Calculated properties

Calculations on ordered W0.5Mo0.5N (Pmma, no. 51) with PET-OMat-S (machine-learned potential) yield a mean atomic volume of 10 Å³ per atom.
With DFT (PBE), we obtain for GeSb2Se4 (I-4m2, no. 119) (pressure: 6 GPa) a mean atomic volume of 24 Å³ per atom.
With DFT (PBE), we obtain for the Fe-Co-Pt compound Fe4Co3Pt (Cmmm, no. 65) a mean atomic volume of 12 Å³ per atom.
Calculations on the zinc tin nitride ZnSnN2 (P-6m2, no. 187) with PBE+D3(BJ) yield a mean atomic volume of 15 Å³ per atom.
Calculations on β-ZnP2O6 with PET-OMAD-S+D3(BJ) (machine-learned potential) yield a mean atomic volume of 13 Å³ per atom. Experimentally, it has a volume of 13.17 Å³/atom (293 K, diffraction).
With r2SCAN meta-GGA, we obtain for GaInNAs (P3m1, no. 156) a mean atomic volume of 19 Å³ per atom.
With PET-OMat-S (machine-learned potential), we obtain for SnSi3 (Cmcm) a mean atomic volume of 24 Å³ per atom.
With PBE+D3(BJ), we obtain for β-HfNI a mean atomic volume of 20 Å³ per atom.
With DFT (PBE), we obtain for Zn3Sb2O8 (C2/c, no. 15) a mean atomic volume of 16 Å³ per atom.
With DFT (PBEsol), we obtain for the Mg-Mn-Co-Ag compound MgMnCo2Ag2 (P21/m, no. 11) (uniaxial strain ε = -0.75% along [001]) a mean atomic volume of 14 Å³ per atom.
Calculations on alpha-quartz GeO2 (P3121, no. 152) ((0001) plane strained biaxially by +1.2%) with DFT-LDA yield a mean atomic volume of 13 Å³ per atom. Experiment gives unstrained GeO2 (P3121) a volume of 13.54 Å³/atom (298 K, diffraction).
Calculations on AlBAs2 (R3m, no. 160) with r2SCAN meta-GGA yield a mean atomic volume of 18 Å³ per atom.
Calculations on ordered SnSe0.5Te0.5 (R-3m, no. 166) with DFT (PBE) yield a mean atomic volume of 30 Å³ per atom.
Calculations on Al5N3As2 (I-4m2, no. 119) with PET-OMat-S (machine-learned potential) yield a mean atomic volume of 15 Å³ per atom.
Calculations on LaGa2N3 (P-3m1) with r2SCAN meta-GGA yield a mean atomic volume of 12 Å³ per atom.
Calculations on ZrHf3CN3 (R3m, no. 160) (uniaxial strain ε = +1% along [0001]) with DFT (PBE) yield a mean atomic volume of 12 Å³ per atom.
With DFT (PBEsol), we obtain for GaBNP (P3m1, no. 156) (pressure: 15 GPa) a mean atomic volume of 11 Å³ per atom.
Calculations on Ni2GeSi (P21/m) with RPBE yield a mean atomic volume of 13 Å³ per atom.
With TPSS, we obtain for double perovskite Pb2MgTeO6 (Fm-3m, no. 225) a mean atomic volume of 13 Å³ per atom. When Pb2MgTeO6 (Fm-3m) is measured, the volume is 12.79 Å³/atom (diffraction).
Calculations on dhcp Pd (P63/mmc, no. 194) with DFT (PBEsol) yield a mean atomic volume of 15 Å³ per atom. As measured, Pd (Fm-3m) has a volume of 14.75 Å³/atom (diffraction).
With DFT (PBE), we obtain for wurtzite BeTe a mean atomic volume of 23 Å³ per atom.
Calculations on the sodium ytterbium sulfide NaYbS2 (R-3m, no. 166) with r2SCAN meta-GGA yield a mean atomic volume of 22 Å³ per atom. In experiments on it, the volume is 21.68 Å³/atom (293 K, diffraction).
With PW91, we obtain for ordered Zr0.25Ti1.75N (Cm, no. 8) ((001) plane strained biaxially by -1%) a mean atomic volume of 13 Å³ per atom.
With DFT-LDA, we obtain for Sn2SSe (P4/mmm) (at 2 GPa) a mean atomic volume of 24 Å³ per atom.
With revTPSS, we obtain for ordered CsGaBr1.5Cl1.5 (Fmm2, no. 42) a mean atomic volume of 32 Å³ per atom.
With PBE+D3(BJ), we obtain for NaCl-type NaBr ((001) plane strained biaxially by -1.2%) a mean atomic volume of 25 Å³ per atom. In experiments on unstrained NaBr (Fm-3m), the volume is 26.65 Å³/atom (305 K, diffraction).
With DFT (PBEsol), we obtain for the magnesium cadmium zinc oxide MgCdZnO3 (Imm2, no. 44) a mean atomic volume of 13 Å³ per atom.
With SevenNet-l3i5 (machine-learned potential), we obtain for the manganese indium boride Mn2InB2 (Cmmm, no. 65) a mean atomic volume of 11 Å³ per atom.
Calculations on 2H delafossite AlCuO2 with rigid-ion Morse (force field) yield a mean atomic volume of 10 Å³ per atom. Measurements on it find a volume of 9.99 Å³/atom (diffraction).
Calculations on CrCS (Pmn21, no. 31) ((001) plane strained biaxially by -0.8%) with MACE-MPA-0 (machine-learned potential) (remark: doubtful: it relaxed to a cell whose proportions differ from the given one's by over 8%) yield a mean atomic volume of 12 Å³ per atom.
Calculations on ordered Ba0.5Ca0.5TiO3 (P4mm, no. 99) with DFT (PBEsol) yield a mean atomic volume of 12 Å³ per atom.
Calculations on the titanium niobium nitride TiNbN2 (P4/mmm, no. 123) ((001) plane strained biaxially by -1.5%) with DFT (PBEsol) yield a mean atomic volume of 10 Å³ per atom.